Nb2MoO6 in P-31m, P-31m order with 33% unlike pairs
functional: optB88-vdW
DOS near E_F (about ±0.4 eV): 0.400 states/eV per atom

Ag2HgSnSTe3 in Cm, -0.8% biaxial strain in the (010) plane
functional: evGW@r2SCAN
remark: doubtful
theoretical bandgap energy: 0.18 eV

layered LiCrO2 in R-3m, +1.6% uniaxial strain along [0001]
functional: PBEsol+U
remark: not the ground state
effective mass of electrons: 1.38 m_0

YNi2Ge2 in P4/nmm, on the lattice of YPt2Ge2
functional: PBEsol
DOS near E_F (about ±0.2 eV): 0.674 states/eV per atom

Sr3Ta2TiO9 in P-3m1
functional: SevenNet-l3i5 (machine-learned potential)
average volume per atom: 13.1 A^3/atom

Al4N2AsSb in Pmm2, +1% biaxial strain in the (100) plane
functional: optB88-vdW
theoretical bandgap energy: 0.00 eV

NbW2 in Fd-3m
functional: PBEsol
Poisson's ratio (Voigt–Reuss–Hill average): 0.364
longitudinal sound velocity v_l (polycrystalline): 4.965 km s⁻¹
transverse elastic wave velocity in the polycrystal: 2.294 km s⁻¹
Debye temperature from elastic constants: 298.3 K

C18H12 in C2/c, at 0.5 GPa
functional: r2SCAN+D3(BJ)
theoretical smallest direct gap: 2.564 eV
lab value: C18H12 (C2/c) at ambient pressure: optical gap = 3.3 eV (20 K, transmission EELS)

FePt2Ni6 in C2/m
functional: MACE-MPA-0 (machine-learned potential)
enthalpy of formation: -0.07 eV per atom

C10H6As4O4 in Fmmm
functional: r2SCAN
theoretical bandgap energy: 0.00 eV

WCrNi in Imma
functional: r2SCAN
longest Cr–neighbour distance in the first coordination sphere: 2.374 Å

Bi6S2Se2Te5 in C2/m
functional: rev-vdW-DF2
enthalpy of formation: -0.30 eV per atom

cubic KZnF3, +2.4% biaxial strain in the (110) plane
functional: PBEsol
effective mass of electrons: 0.44 m_0

ordered Sn0.5Si2.5C in Pmm2
functional: LDA
theoretical bandgap energy: 0.00 eV

Nb6MoPd in I4/mmm
functional: r2SCAN
cell parameter a: 4.596 Å
c-axis lattice parameter: 13.10 Å
mass per unit volume: 9.121 g/cm³
⟨d_NN⟩: 2.811 Å
d_min(Pd–first shell): 2.810 Å
longest Pd–neighbour distance in the first coordination sphere: 2.810 Å

LaRhNiSnSb in P4/nmm
functional: PBEsol
average volume per atom: 20.1 A^3/atom

Ti8SiGeC4S2 in Imm2
functional: vdW-DF3-opt2
DOS near E_F (about ±0.4 eV): 0.380 states/eV per atom

Ta3MoCo2Cu2 in P4mm
functional: HSE06
DOS near E_F (about ±0.2 eV): 0.422 states/eV per atom
spin polarization ratio near the Fermi energy: -2.03 %
single-crystal elastic constant C11: 303.5 GPa
single-crystal elastic constant C12: 83.98 GPa
single-crystal elastic constant C13: 137.0 GPa
single-crystal elastic constant C33: 294.8 GPa

TiFe5Co3 in Imm2
functional: SevenNet-l3i5 (machine-learned potential)
VRH shear modulus G: 76.90 GPa
E_Hill: 205.8 GPa
Poisson's ratio (Voigt–Reuss–Hill average): 0.338
longitudinal sound velocity v_l (polycrystalline): 6.290 km s⁻¹
transverse elastic wave velocity in the polycrystal: 3.113 km s⁻¹
Debye temperature from elastic constants: 458.0 K

Co5Ni3Cu2 in Amm2
functional: PBEsol
enthalpy of formation: 0.07 eV per atom

TaSSe in R3m
functional: WC
remark: doubtful: it includes the strain energy of another functional's geometry
enthalpy of formation: -0.98 eV per atom

La4AgS7 in C2/m, +2.4% biaxial strain in the (010) plane, other dimensions held
functional: r2SCAN
energy relative to the unstrained structure: 11.37 meV atom⁻¹
average in-plane normal stress (+ tensile, − compressive): 2.913 GPa

TaTiCo2 in Pmmm, Pmmm order
functional: r2SCAN
average volume per atom: 14.0 A^3/atom

LiAuBr2 in R-3m
functional: PBEsol
average volume per atom: 25.5 A^3/atom

Cu2O in Pn-3m, +4.5% shear strain between [110] and [001]
functional: rigid-ion Morse (force field)
energy relative to the unstrained structure: 1.640 meV atom⁻¹
τ: 0.916 GPa

AlSi4Mo5 in P4/mmm
functional: OFR2
theoretical bandgap energy: 0.00 eV

YAlI in P-3m1
functional: r2SCAN+D3(BJ)
theoretical bandgap energy: 0.00 eV

K2CuC2O6 in Fdd2, at 3 GPa
functional: HLE16
maximum local spin moment: 0.468 Bohr magnetons

Cu4Zn3 in Immm, at 5 GPa
functional: HISS
theoretical bandgap energy: 0.00 eV

CsRbIrCl4Br2 in I-4m2
functional: HSEsol
net magnetic moment μ: 0.11 μ_B/atom

TaPt2S2Se4 in P3m1
functional: HSE06+D3(BJ)
theoretical bandgap energy: 0.00 eV

Rh5Co in P-3m1
functional: PBEsol
cell parameter a: 2.654 Å
c-axis lattice parameter: 12.87 Å
mass per unit volume: 12.13 g/cm³
⟨d_NN⟩: 2.602 Å